Calculated properties

Crystal	Symmetry	Case	Theory	Remark	Result	expt.
CsBaInP2	P-4m2	-	DFT (LDA)	-	cell volume per atom 38.8 Å3/atom	-
Ni4GeSi3	R3	+1.2% biaxial strain in the (0001) plane	TPSS	-	mean density of states in a window of roughly ±0.2 eV centred on EF 0.350 states/eV per atom	-
ZrHf2S6	-	two-dimensional structure, isotropic in-plane strain of -0.75%	DFT (PBE)	-	E_vac − E_CBM 5.21 eV	-
rock-salt ZrN	Fm-3m	-	DFT (r2SCAN)	-	cell volume per atom 12.0 Å3/atom	volume 11.99 Å³/atom (diffraction)
GeSe	-	two-dimensional structure, isotropic in-plane strain of +0.8%	DFT (PBEsol)	-	strain-induced change in total energy 0.957 meV per atom; mean in-plane 2D stress (positive = tensile) 0.542 N/m	-
Ti2HfPb3O9	Cmmm, orthorhombic	under 8 GPa pressure	DFT (r2SCAN)	doubtful	CBM effective mass 0.75 m₀	-
La2RuGaO6	P4/mmm	-	MACE-MPA-0 (machine-learned potential)	without LO-TO splitting	highest optical phonon frequency at Γ 682 cm⁻¹	-
AlNiCo	P3m1, trigonal	-	DFT (PBE)	-	computed band gap 0.00 eV	-
InGaB2N4	Cm, monoclinic	-	DFT (PBEsol)	-	crystallographic density Dx 5.858 g/cm^3; mean distance to the closest neighbouring atom 1.701 Å; a 10.76 Å; lattice parameter b 2.913 Å; c 5.247 Å; β (conventional cell) 115.3 °	-
SnTe5	-	sheet	optB86b-vdW	-	WF 5.05 eV	-
Zr2SnBaO6	Pmm2, orthorhombic	biaxially strained by -3.6% in the (010) plane, cell otherwise fixed	HSE06@PBE	-	computed min. direct gap 4.185 eV	-
cubic ZrBaO3	-	using the SrZrO3 cell parameters	DFT (PBE)	-	lowest optical-branch frequency at the BZ center (negative for an imaginary mode) 117.4 cm⁻¹	-
Sn2NiCu5	Pmm2, orthorhombic	+2.4% strain along [001], no Poisson relaxation	DFT (r2SCAN)	doubtful	strain-induced change in total energy 3.511 meV per atom	-
Ti2SiTe6	C2/m, monoclinic	under biaxial strain of +2% in the (001) plane	PBE+D3(BJ)	-	mean density of states in a window of roughly ±0.2 eV centred on EF 0.464 states/eV per atom; direction-averaged in-plane stress σip (positive for tension) 1.720 GPa	-
AlGa2SbAs2	P3m1, trigonal	-	MACE-MPA-0 (machine-learned potential)	-	elastic constant C44 24.10 GPa; ν (Hill average) 0.291; empirically estimated Vickers hardness 4.061 GPa; polycrystalline longitudinal sound velocity 4.406 km/s; isotropic aggregate VS 2.391 km/s; Debye temperature derived from elastic moduli 268.9 K	-
ordered Al1.5Ga0.5O3	R32, rhombohedral	-	MACE-MPA-0 (machine-learned potential)	-	cell volume per atom 9.0 Å3/atom	-
SnTiPbBaO6	F-43m, cubic	uniaxial strain ∥ [001]: -2.4%	DFT (PBE)	-	strain-induced change in total energy 5.520 meV per atom; uniaxial stress σ (positive in tension) -5.561 GPa	-
InAlBi2	R-3m	-	PET-OMAD-S (machine-learned potential)	-	Voigt–Reuss–Hill shear modulus 15.98 GPa; VRH-averaged elastic modulus E 43.09 GPa; elastic constant C11 72.25 GPa; elastic constant C12 27.65 GPa; elastic constant C13 43.10 GPa; elastic constant C33 54.78 GPa	-
Al2YLaO6	R32, rhombohedral	under biaxial strain of +1.6% in the (0001) plane	MACE-MPA-0 (machine-learned potential)	-	strain-induced change in total energy 7.524 meV per atom; direction-averaged in-plane stress σip (positive for tension) 6.826 GPa	-
Cu4ICl3	P-43m	-3% biaxial strain in the (111) plane	DFT (LDA)	-	CBM effective mass 0.20 m₀	-
ordered PbS0.5Se0.5	P4/nmm, tetragonal	under biaxial strain of +1.5% in the (001) plane	PET-MAD-S 1.6 (machine-learned potential)	-	strain-induced change in total energy 4.977 meV per atom; direction-averaged in-plane stress σip (positive for tension) 1.813 GPa	-
monoclinic AlGaO3	-	uniaxial strain ∥ [010]: +3%	PW91	-	reciprocal of the direction-averaged inverse hole effective mass 5.358 m₀	-
HfSSe	-	sheet	DFT (PBEsol)	-	ionization potential 5.67 eV	-
Ge3ZrTi2O9	P4/mmm, tetragonal	-	DFT (PBEsol)	-	cell volume per atom 12.2 Å3/atom	-
Ni3PdGeSi	Pmma, orthorhombic	under 1.5 GPa pressure	DFT (PBE)	-	a 4.994 Å; lattice parameter b 3.691 Å; c 8.140 Å; crystallographic density Dx 8.482 g/cm^3; mean distance to the closest neighbouring atom 2.386 Å; min. Pd–1NN distance 2.427 Å	-
hexagonal VBaS3	P63/mmc, hexagonal	-	DFT (LDA)	-	mean density of states in a window of roughly ±0.2 eV centred on EF 0.697 states/eV per atom; spin polarization around the Fermi energy 80.82 %; maximum local spin moment 0.766 μ_B	-
Cd2SrAs2	P-3m1, trigonal	under biaxial strain of +2.4% in the (0001) plane	DFT (PBEsol)	-	out-of-plane strain ε⊥ for the (0001) orientation -1.693 %	-
Ni2PCl	P-4m2	+1% biaxial strain in the (001) plane	WC	without LO-TO splitting	highest optical phonon frequency at Γ 502 cm⁻¹	-
WZrNb2Ta2N6	P-6, hexagonal	-	DFT (PBE)	-	cell volume per atom 11.7 Å3/atom	-
Ru2SrBaO6	Amm2, orthorhombic	-	SevenNet-l3i5 (machine-learned potential)	without LO-TO splitting	highest optical phonon frequency at Γ 549 cm⁻¹	-
1T-TiSe2	P-3m1, trigonal	under biaxial strain of -2% in the (0001) plane	DFT (LDA)	doubtful: the average over energy may be far from the value at the Fermi level itself, and can even change the other way	mean density of states in a window of roughly ±0.2 eV centred on EF 0.344 states/eV per atom	-
Ga2BAs3	P3m1	-1% biaxial strain in the (0001) plane	hybrid DFT (HSE06)	-	computed band gap 0.65 eV	-